Simulation summary

Crystal, Space group, Functional, Remark, Result, measured
P2Pb2Ra, R-3m, DFT-r2SCAN, -, calculated minimum direct band gap 0.24 eV, -
hexagonal lanthanum(III) hydroxide, -, DFT-HSE06, -, calculated minimum direct band gap 5.37 eV; density ρ 4.39 g/cm3; E_hull (compound itself excluded from the hull) -28 meV atom⁻¹, density 4.45 g/cm³ (hexagonal)
In2SSe3Zn, Amm2, DFT-HSE06, -, calculated minimum direct band gap 1.63 eV, -
K2HgSnTe4, I-42m, DFT-HSE06, -, calculated minimum direct band gap 1.58 eV; density ρ 5.31 g/cm3; E_hull (compound itself excluded from the hull) -8 meV atom⁻¹, -
Tl2HgSnSe4, I-42m, DFT-HSE06, -, calculated minimum direct band gap 1.14 eV, band gap 1.26 eV
CdCN2, R3m, DFT-HSE06, -, calculated minimum direct band gap 3.39 eV, -
NbO6Tc, P1, DFT-HSE06, -, calculated minimum direct band gap 2.39 eV, -
AgAu2RbTe2, C2/m, DFT-HSE06, -, calculated minimum direct band gap 2.34 eV, -
Cl4LiSc, P2/m, DFT-HSE06, -, calculated minimum direct band gap 4.52 eV, -
As2Ba2Zn, Ibam, DFT-HSE06, -, calculated minimum direct band gap 1.36 eV; density ρ 5.29 g/cm3; E_hull (compound itself excluded from the hull) -68 meV atom⁻¹, -
TlSbS2, P21/m, DFT-HSE06, -, calculated minimum direct band gap 1.67 eV; density ρ 5.95 g/cm3, "TlSbS2 (P-1): smallest direct gap 1.69 eV (300 K, reflectivity); TlSbS2 (weissbergite, P-1): density 6.1 g/cm³ (X-ray)"
ClF13Sr7, P-6, DFT-HSE06, -, calculated minimum direct band gap 7.91 eV, -
Br2Sn2Te, P-3m1, DFT-HSE06, -, calculated minimum direct band gap 1.56 eV, -
caesium tantalate (CsTaO3), R3m, DFT-HSE06, -, calculated minimum direct band gap 5.04 eV, -
SrMgGe2O6, R3, DFT-HSE06, -, calculated minimum direct band gap 5.30 eV; density ρ 5.32 g/cm3; E_hull (compound itself excluded from the hull) 152 meV atom⁻¹, -
CsInTe2, C2/c, DFT-HSE06, -, calculated minimum direct band gap 2.31 eV; calculated E_g^SOC 2.03 eV, CsInTe2 (I4/mcm): band gap 2.16 eV
indium zinc sulfide (ZnIn2S4), R3m, DFT-HSE06, -, calculated minimum direct band gap 1.08 eV, "ZnIn2S4 (hexagonal, P63mc): band gap 2.4 eV (powder, UV-vis diffuse reflectance)"
BaTeO3, R3m, DFT-HSE06, -, calculated minimum direct band gap 2.53 eV, "BaTeO3 (P21/m): smallest direct gap 3.8 eV (powder, diffuse reflectance)"
CdCl4Mg, R-3m, DFT-HSE06, -, calculated minimum direct band gap 5.42 eV, -
BaMgS2, Cmc21, DFT-HSE06, -, calculated minimum direct band gap 3.44 eV, -
xenotime erbium orthophosphate, -, DFT-HSE06, 4f levels left out, calculated minimum direct band gap 8.34 eV, -
CuGaS4Zn2, Pmn21, DFT-HSE06, -, calculated minimum direct band gap 2.73 eV, -
wurtzite cadmium(II) sulfide, -, DFT-HSE06, -, calculated minimum direct band gap 2.20 eV, band gap 2.42 eV
O6Sr2TeTi, R3, DFT-HSE06, -, calculated minimum direct band gap 4.16 eV, -